Computed values

With PBE+D3(BJ), we obtain for trigonal ordered Ga<sub>0.5</sub>Al<sub>0.5</sub>P (P3m1, No. 156) a lowest zone-centre optic mode frequency (negative when imaginary) of 86.12 cm^-1, an average electronic part of the relative permittivity of 9.190 and a n<sub>avg</sub> (long-wavelength limit, mean over directions) of 3.031.
With r²SCAN, we obtain for orthorhombic CuBiCl<sub>4</sub> (Cmmm, No. 65) a lowest zone-centre optic mode frequency (negative when imaginary) of 17.64 cm^-1.
With GGA-PBEsol, we obtain for orthorhombic ordered AlAs<sub>0.5</sub>Sb<sub>0.5</sub> (Pmn2<sub>1</sub>, No. 31) (-4.5% uniaxial strain along [010], other dimensions held) a theoretical E<sub>g</sub>^dir of 0.679 eV.
Calculations on Y6ScGaN8 (P2/m) with PW91 (remark: doubtful: it includes the strain energy of another functional's geometry) yield a ΔE<sub>f</sub> of -1.52 eV per atom.
With PET-OMat-S (machine-learned potential), we obtain for orthorhombic TiW<sub>2</sub>MoSi<sub>8</sub> (Cmmm, No. 65) a volume per atom of 13.7 Å3/atom.
With r²SCAN, we obtain for hexagonal TaWS<sub>2</sub>Se<sub>2</sub> (P-6m2, No. 187) (remark: doubtful: it includes the strain energy of another functional's geometry) a ΔE<sub>f</sub> of -0.88 eV per atom.
With GGA-PBEsol, we obtain for tetragonal ordered LuSc<sub>0.5</sub>In<sub>0.5</sub>N<sub>2</sub> (I-4m2, No. 119) a CBM effective mass of 0.24 m_0.
With rev-vdW-DF2, we obtain for tetragonal ZnCu<sub>2</sub>WO<sub>4</sub> (P4/mmm, No. 123) a volume per atom of 10.4 Å3/atom.
Calculations on LaYAlScO6 (R3) with rSCAN yield a CBM effective mass of 0.69 m_0.
Calculations on monoclinic ordered Sn<sub>0.25</sub>Si<sub>0.25</sub>Ge<sub>0.5</sub> (Cm, No. 8) (-1% uniaxial strain along [100]) with GFN1-xTB (tight binding) yield a volume per atom of 25.1 Å3/atom.
With PBE+D3(BJ), we obtain for α-tin monoxide (P4/nmm, No. 129) (-1.6% biaxial strain in the (001) plane) a DOS within ~0.2 eV of E<sub>F</sub> of 0.059 states/eV per atom, a strain energy of 5.237 meV/atom and a mean in-plane stress σ<sub>∥</sub> (positive = tensile) of -2.808 GPa.
Calculations on monoclinic ordered Mg<sub>0.25</sub>Cd<sub>0.5</sub>Zn<sub>0.25</sub>Se (Cm, No. 8) with GGA-PBEsol yield a ΔE<sub>f</sub> of -0.73 eV per atom.
With GGA-PBE, we obtain for B2 RuAl (Pm-3m) (-1.6% uniaxial strain along [001]) a DOS within ~0.2 eV of E<sub>F</sub> of 0.797 states/eV per atom, an average Fermi velocity of 5.535 10⁵ m/s, a strain energy of 2.526 meV/atom and a uniaxial tensile stress (negative in compression) of -3.792 GPa.
Calculations on monoclinic ordered ZnSe<sub>0.75</sub>Te<sub>0.25</sub> (Cm, No. 8) (+3% uniaxial strain along [010]) with r²SCAN yield a theoretical band-gap energy of 1.34 eV.
Calculations on monoclinic Pt<sub>3</sub>S<sub>2</sub>Se<sub>4</sub> (C2/m, No. 12) (-2.4% biaxial strain in the (001) plane) with LDA yield a theoretical band-gap energy of 0.00 eV.
Calculations on monoclinic WMo<sub>2</sub>S<sub>6</sub> (Cm, No. 8) with HSE06@PBE yield a theoretical band-gap energy of 1.30 eV.
Calculations on cubic NiW<sub>2</sub> (Fm-3m, No. 225) with PET-OMat-S (machine-learned potential) (remark: doubtful: the cell is unstable against strain in DFT) yield a c<sub>11</sub> of 258.4 GPa, a c<sub>12</sub> of 217.5 GPa and a c<sub>44</sub> of -31.61 GPa.
With optB88-vdW, we obtain for Nb2CN (P3m1) (+3.6% uniaxial strain along [1-100], other dimensions held) a DOS within ~0.2 eV of E<sub>F</sub> of 0.703 states/eV per atom and an average Fermi velocity of 3.682 10⁵ m/s.
With MACE-MPA-0 (machine-learned potential), we obtain for AlIn3 (Pm-3m) a lowest zone-centre optic mode frequency (negative when imaginary) of 56.42 cm^-1.
Experimentally, unstrained MgO (magnesia, Fm-3m) has a band gap of 7.8 eV. With GGA-PBE, we obtain for periclase (magnesium oxide) (-2.4% uniaxial strain along [111]) a theoretical band-gap energy of 5.10 eV.
Calculations on Ag2Cu3NiSn2 (Amm2) (-2% biaxial strain in the (001) plane) with GGA-PBE yield a DOS within ~0.2 eV of E<sub>F</sub> of 0.372 states/eV per atom.
Calculations on FeBiCl (Pmn21) with r²SCAN yield a DOS within ~0.2 eV of E<sub>F</sub> of 0.591 states/eV per atom, a near-E<sub>F</sub> spin polarization of 4.43 % and a largest local spin magnetic moment μ<sub>spin</sub> of 2.875 Bohr magnetons.
Experiment gives unstrained Ca (Fm-3m) a volume of 43.63 Å³/atom (299 K, diffraction). With RPBE, we obtain for fcc calcium (Fm-3m, No. 225) (-3% uniaxial strain along [001]) a volume per atom of 44.2 Å3/atom.
Experiment gives SrO2 (I4/mmm) at ambient pressure a volume of 13.76 Å³/atom (diffraction). Calculations on SrO2 (Cmmm) (at 4 GPa) with LDA yield a volume per atom of 12.8 Å3/atom.